compound	symmetry	system	theory	remark	result	measured
Ta₅W₃	P2/m	cell parameters taken from W₃Mo₅	r2SCAN	-	density of states within about 0.2 eV of the Fermi energy 0.693 states/eV per atom	-
SnGe	Pmna	(001) in-plane biaxial strain of +1%	r2SCAN	-	density of states within about 0.2 eV of the Fermi energy 0.068 states/eV per atom; strain energy 1.407 meV per atom; direction-averaged in-plane stress σip (positive for tension) 0.877 GPa	-
BaBC₇	Amm2	-	PW91	-	density of states within about 0.2 eV of the Fermi energy 0.213 states/eV per atom	-
PbPd₂V	Fm3̄m	-	PBE	not the ground state; doubtful	density of states within about 0.2 eV of the Fermi energy 1.043 states/eV per atom; average band velocity magnitude at EF 2.861 10⁵ m/s; maximum local spin moment 2.149 Bohr magnetons	-
SnGe₇	Pmm2	-	r2SCAN	doubtful	density of states within about 0.2 eV of the Fermi energy 0.012 states/eV per atom	-
mitrofanovite Pt₃Te₄	-	-	LAK	-	density of states within about 0.2 eV of the Fermi energy 0.301 states/eV per atom	-
Co2Ni	Cm	+1% uniaxial strain along [001]	r2SCAN	-	density of states within about 0.2 eV of the Fermi energy 0.824 states/eV per atom; spin polarization around the Fermi energy -69.51 %; maximum local spin moment 1.899 Bohr magnetons; strain energy 0.786 meV per atom; applied uniaxial stress (σ > 0 for tension) 2.547 GPa	-
PtCo	Pm3̄m	-	PBE	-	density of states within about 0.2 eV of the Fermi energy 1.664 states/eV per atom; average band velocity magnitude at EF 2.473 10⁵ m/s; spin polarization around the Fermi energy -86.54 %; maximum local spin moment 1.973 Bohr magnetons	PtCo (P4/mmm): ordered moment 1.7 μB (for Co, on a powder)
TaSi₄C₅	P3m1	(0001) in-plane biaxial strain of -1.5%	r²SCAN+rVV10	-	density of states within about 0.2 eV of the Fermi energy 0.273 states/eV per atom	-
SnTa	P3̄m1	-	PBEsol	doubtful	density of states within about 0.2 eV of the Fermi energy 0.671 states/eV per atom	-
NbZrCN	P4/mmm	(001) in-plane biaxial strain of +1.2%	PBE	-	density of states within about 0.2 eV of the Fermi energy 0.364 states/eV per atom; average band velocity magnitude at EF 7.823 10⁵ m/s	-
AlAg	R3̄m	(0001) in-plane biaxial strain of +1.2%	LDA	-	density of states within about 0.2 eV of the Fermi energy 0.326 states/eV per atom; average band velocity magnitude at EF 10.38 10⁵ m/s; strain energy 2.578 meV per atom; direction-averaged in-plane stress σip (positive for tension) 2.212 GPa	-
AlCoMnSi	F4̄3m	-0.75% uniaxial deformation along [111]	optB88-vdW	doubtful	density of states within about 0.2 eV of the Fermi energy 0.680 states/eV per atom	-
InBNSb	P3m1	-	LDA	-	density of states within about 0.2 eV of the Fermi energy 0.124 states/eV per atom; VRH shear modulus G 51.11 GPa; VRH-averaged elastic modulus E 131.5 GPa; C11 187.3 GPa; C12 73.90 GPa; C13 38.89 GPa	-
AgMo	P4/mmm	+2.4% equibiaxial strain in (001), other strain components zero	LDA	-	density of states within about 0.2 eV of the Fermi energy 0.706 states/eV per atom; average band velocity magnitude at EF 5.789 10⁵ m/s; direction-averaged in-plane stress σip (positive for tension) 11.53 GPa	-
Bi₂InTl	P4/mmm	-	PBE+SOC	doubtful: the k-mesh, or the interpolation on it, may be too coarse	density of states within about 0.2 eV of the Fermi energy 0.511 states/eV per atom; average band velocity magnitude at EF 5.277 10⁵ m/s	-
fluorite-type NiSi₂	-	+3% uniaxial deformation along [001]	LDA	-	density of states within about 0.2 eV of the Fermi energy 0.291 states/eV per atom; average band velocity magnitude at EF 6.601 10⁵ m/s; strain energy 3.061 meV per atom; applied uniaxial stress (σ > 0 for tension) 2.866 GPa	-
PdPtGeSi	Pm	-	PW91	-	density of states within about 0.2 eV of the Fermi energy 0.280 states/eV per atom	-
InB₄Sb₅	Cm	-	PBEsol	-	density of states within about 0.2 eV of the Fermi energy 0.136 states/eV per atom	-
NbSbBr	P3m1	+1% equibiaxial strain in (0001), other strain components zero	WC	-	density of states within about 0.2 eV of the Fermi energy 0.755 states/eV per atom; average band velocity magnitude at EF 3.313 10⁵ m/s	-
CrHfCSi	R3m	P = 6 GPa	LDA	-	density of states within about 0.2 eV of the Fermi energy 0.530 states/eV per atom; average band velocity magnitude at EF 2.351 10⁵ m/s	-
Re₃N	P6̄m2	-	r2SCAN	doubtful: the k-mesh, or the interpolation on it, may be too coarse	density of states within about 0.2 eV of the Fermi energy 0.424 states/eV per atom; average band velocity magnitude at EF 6.237 10⁵ m/s	-
Ga₃Au₂Ir₂Si₃	Pm	cell parameters taken from Ir₂Au₂Ga₃Al₃	r2SCAN	-	density of states within about 0.2 eV of the Fermi energy 0.301 states/eV per atom	-
ZrTiVN3	P3m1	-	LDA	-	density of states within about 0.2 eV of the Fermi energy 0.512 states/eV per atom	-